magnesium niobium oxide (MgNb5O12) (C2) | SOGGA (remark: doubtful: it includes the strain energy of another functional's geometry) | formation energy from the elements: -2.53 eV/atom
Ta3Y2S6 (R32) | PET-MAD-S 1.6 (machine-learned potential) | formation energy from the elements: -1.54 eV/atom
tungsten telluride (WTe2) (P6_3mc) | LDA (remark: doubtful: it includes the strain energy of another functional's geometry) | formation energy from the elements: 0.09 eV/atom [observed: WTe2 (Pmn21): formation enthalpy = -38 kJ/mol, or -0.131 eV/atom (single crystal, 298.15 K, fluorine combustion calorimetry)]
HfBr2Cl (Amm2) | N12 (remark: doubtful: it includes the strain energy of another functional's geometry) | formation energy from the elements: -1.39 eV/atom
Mo3NbAl2N2 (P3m1) | PET-MAD-S 1.6 (machine-learned potential) | formation energy from the elements: -0.43 eV/atom
ZrMn2 intermetallic (Fd-3m) | MS2 | formation energy from the elements: -0.15 eV/atom [observed: ZrMn2 (P63/mmc): formation enthalpy = -66.6 kJ/mol (high-temperature drop calorimetry)]
cesium mercury zinc arsenide (CsHgZn3As3) (Pmm2) | OFR2 | formation energy from the elements: -0.23 eV/atom
zirconium nitride (Zr5N4) (I4/m) | MACE-MPA-0 (machine-learned potential) | formation energy from the elements: -1.60 eV/atom